| Crystal | Space group | Case | measured | Method | Remark | Result |
|---|---|---|---|---|---|---|
| Ti$_{2}$CoZnCa$_{6}$O$_{12}$ | R32 | - | - | PBE | - | largest spin moment on one atom 2.449 μB |
| cubic perovskite RuBaO$_{3}$ | - | - | RuBaO3 (R-3m): volume = 13.78 Å³/atom (diffraction) | PBE | - | volume 13 Å³ per atom |
| Zn$_{4}$S$_{2}$TeSe | P-4m2 | - | - | HSE06@PBE | - | calculated band gap 2.0 eV |
| NaBiS2 | I41/amd | +2% biaxial strain in the (001) plane | NaBiS2 (alloy, Fm-3m): band gap = 1.4 eV (nanostructure, optical absorption) | PBEsol | - | calculated smallest direct gap 0.956 eV |
| SnTiHf$_{2}$O$_{8}$ | Immm | - | - | PBEsol | - | volume 12 Å³ per atom |
| ordered ZnS$_{0.6}$Se$_{0.4}$ | Cm | uniaxial ε_[001] = +3%, ε$_{⊥}$ = 0 | - | r²SCAN | - | hole mass (harmonic mean over directions) 0.359 m_e; energy relative to the unstrained cell 7.362 meV/atom; uniaxial stress, positive in tension 3.853 GPa |
| TiO$_{2}$ | P3$_{2}$21 | - | TiO2 (anatase, I41/amd): hole mass = 0.8 m_e (298 K) | PBE | doubtful | hole mass (harmonic mean over directions) 1.658 m_e |
| ZnCa$_{2}$N$_{2}$ | I4/mmm | under biaxial strain of +2.4% in the (001) plane | - | LDA (VWN) | - | hole mass (harmonic mean over directions) 0.716 m_e |